Q: What does r2SCAN+rVV10 give for C₁₆H₁₆ClMnN₂O₃ [P2₁, #4]?
A: The largest spin moment within a sphere is 3.20 μB, the mean spin splitting in the top 1 eV of filled states is 0.006 eV, the mean spin splitting in the bottom 1 eV of empty states is 0.006 eV and the best other order less best altermagnet is -0.1 meV per magnetic atom.

Q: What does r²SCAN give for LiAgSO₄ [I-4, #82]?
A: The bulk modulus is 49 GPa.

Task: estimate the r²SCAN result for Li₈La₇Ge₁₀ [Cmmm, #65].
Answer: colour CIELAB (L*) 73, colour CIELAB (a*) 0.00, colour CIELAB (b*) 0.00 and colour CIELAB (C*) 0.00

Task: estimate the r²SCAN result for LaAl2 [Imma].
Answer: unscreened plasma energy of free electrons 2.81 eV, least unscreened plasma energy over polarisations 2.64 eV, lowest plasmon 12.85 eV, sunlight absorbed by an opaque piece 42 %, daylight through a 10 nm film 17 % and width of hyperbolic range 0.00 eV

Task: estimate the r²SCAN result for Y₆Co₂Ir [C2/m, #12].
Answer: mean Bader basin volume (Y) 19.8 Å³, mean Bader basin volume (Co) 26.0 Å³ and mean Bader basin volume (Ir) 40.4 Å³

Q: What does r²SCAN give for Sr₂Co₄GaSi₃ [P4mm, #99]?
A: The mean Bader charge (Sr) is 1.36 e, the mean Bader charge (Co) is -0.55 e, the mean Bader charge (Ga) is -0.26 e and the mean Bader charge (Si) is -0.10 e.

Q: What does r2SCAN with spin–orbit coupling give for SrGeSe2 [C2/c]?
A: The valence spin splitting is 0.00 meV, the valence spin splitting coefficient α is 0.00 eV Å, the conduction spin splitting is 0.00 meV and the conduction spin splitting coefficient α is 0.00 eV Å.

Q: What does r2SCAN+rVV10 give for Na₃TlNp₂Te₆ [C2/m, #12]?
A: The calculated band gap is 0.00 eV.

Q: What does r2SCAN+rVV10 give for K₂ErTmTe₄ [P2/m, #10]?
A: The mean Bader basin volume (K) is 22.1 Å³, the mean Bader basin volume (Er) is 17.0 Å³, the mean Bader basin volume (Tm) is 16.7 Å³ and the mean Bader basin volume (Te) is 48.8 Å³.

When Sc2O3 (Ia-3) is measured, the electronic permittivity is 4 (from n squared). When Sc2O3 (phase not stated) is measured, the refractive index is 1.994 (at 589 nm, only one index listed).
Task: estimate the r2SCAN shifted to the HSE06 gap result for Sc2O3 [Pna21].
Answer: refractive index at long wavelengths 1.96, electronic permittivity 3.85, refractive index at 589 nm 2.00, birefringence at long wavelengths 0.052, birefringence at 589 nm 0.055 and Abbe number 40

Task: estimate the r2SCAN+rVV10 result for AgCuI₂ [Pmn2₁, #31].
Answer: mean Bader charge (Ag) 0.32 e, mean Bader charge (Cu) 0.38 e and mean Bader charge (I) -0.35 e

Task: estimate the r2SCAN+U+rVV10 result for TlMnFe2Br8 [Cm].
Answer: energy of formation -0.84 eV per atom

Q: What does r²SCAN give for ScCoGa₂ [Pnma, #62]?
A: The electrons per atom (filled shells, Sc 3d) is 1.8, the band centre from the Fermi level (filled shells, Sc 3d) is -2.06 eV, the electrons per atom (filled shells, Co 3d) is 8.0, the band centre from the Fermi level (filled shells, Co 3d) is -1.65 eV, the electrons per atom (filled shells, Ga 4s) is 1.1 and the band centre from the Fermi level (filled shells, Ga 4s) is -6.98 eV.

Task: estimate the r²SCAN result for Ba₂Cu₃O₆ [Fmmm, #69].
Answer: volume 15.3 Å³ per atom

Task: estimate the r2SCAN+rVV10 result for RbYZnBr6 [P312].
Answer: hole mass (in the ab plane) 3.4 m_e

Task: estimate the r²SCAN result for Li₃PuSb₂ [P-3m1, #164].
Answer: volume 22.2 Å³ per atom

Q: What does r2SCAN with spin–orbit coupling give for Y₂CrAuC [P4/mmm, #123]?
A: The magnetic anisotropy constant is -10.1 MJ/m³, the magnetic anisotropy energy is -6.1 meV per magnetic atom and the spin magnetisation is 0.31 T.

Task: estimate the r2SCAN shifted to the HSE06 gap with spin–orbit coupling result for RbKPbBr₄ [I4mm, #107].
Answer: refractive index at 589 nm (across c) 2.11 and refractive index at 589 nm (along c) 1.95

Q: What does r²SCAN give for ZrTaFeRu [P4mm, #99]?
A: The site moments (Zr) is -0.18 μB, the site moments (Ta) is -0.21 μB, the site moments (Fe) is 1.74 μB and the site moments (Ru) is 0.05 μB.

Q: What does r²SCAN give for Ni₁₃Ir₃ [Amm2, #38]?
A: The volume is 11.4 Å³ per atom.

Measurements on LiNbO3 (R3c) find a refractive index of 2.21 (at 1550 nm, in the basal plane) and a refractive index of 2.2 (along c, typical value).
Q: What does r2SCAN shifted to the HSE06 gap give for lithium metaniobate [P4mm, #99]?
A: The refractive index at 589 nm (across c) is 2.07 and the refractive index at 589 nm (along c) is 2.08.

Q: What does r2SCAN+U+rVV10 give for FeC4O4·2H2O [R-3]?
A: The field gradient Vzz (Fe) is 17.0 ×10²¹ V/m² and the field gradient's asymmetry (Fe) is 0.15.

Q: What does r²SCAN give for Zr₂NbAu [P4/mmm, #123]?
A: The mean Bader charge (Zr) is 1.07 e, the mean Bader charge (Nb) is -0.60 e and the mean Bader charge (Au) is -1.54 e.

Task: estimate the r²SCAN result for MnTa6C3S6 [C2/m].
Answer: elastic constant (C46) -5.9 GPa

Task: estimate the r²SCAN result for Hf₂Ag [I4/mmm, #139].
Answer: unscreened plasma energy of free electrons 3.66 eV, least unscreened plasma energy over polarisations 3.44 eV, lowest plasmon 13.48 eV, sunlight absorbed by an opaque piece 45 %, daylight through a 10 nm film 24 % and width of hyperbolic range 0.00 eV

Task: estimate the r2SCAN+rVV10 result for K2LaPaSe4 [P2/m].
Answer: nearest neighbours (Pa–Se) 2.94 Å, nearest neighbours (La–Se) 3.02 Å and nearest neighbours (K–Se) 3.26 Å

Task: estimate the r²SCAN result for Cu3SbS4 [Pmn21].
Answer: elastic constant (C11) 118 GPa, elastic constant (C12) 59.3 GPa, elastic constant (C13) 45.5 GPa, elastic constant (C22) 118 GPa, elastic constant (C23) 45.4 GPa and elastic constant (C33) 153 GPa

Q: What does r²SCAN give for LaNiGa [P2₁/c, #14]?
A: The states at the Fermi level per eV per atom of its element (La 5d) is 0.56, the states at the Fermi level per eV per atom of its element (La 4f) is 0.070, the states at the Fermi level per eV per atom of its element (Ni 3d) is 0.27, the states at the Fermi level per eV per atom of its element (Ga 4s) is 0.028 and the states at the Fermi level per eV per atom of its element (Ga 4p) is 0.32.

Task: estimate the r²SCAN result for Zr2Ta4C3As3 [C2/c].
Answer: nearest neighbours (Ta–C) 2.23 Å, nearest neighbours (Zr–C) 2.32 Å and nearest neighbours (Ta–As) 2.68 Å

Task: estimate the r2SCAN+rVV10 result for Rb2Tm2PuS6 [C2/m].
Answer: electron mass (along a) 20 m_e and electron mass (along b) 42 m_e

Q: What does r2SCAN+rVV10 give for Rb₂FeTe₂ [Ibam, #72]?
A: The field gradient Vzz (Rb) is -1.72 ×10²¹ V/m², the field gradient's asymmetry (Rb) is 0.04, the quadrupole coupling size (Rb) is 5.55 MHz, the highest NQR line (Rb) is 2.77 MHz, the field gradient Vzz (Fe) is -0.68 ×10²¹ V/m² and the field gradient's asymmetry (Fe) is 0.55.

Q: What does HSE give for Mg₃Sn(CO₃)₄ [R32, #155]?
A: The calculated least direct gap is 5.20 eV, the calculated band gap with spin-orbit coupling is 5.01 eV and the calculated least direct gap with spin-orbit coupling is 5.01 eV.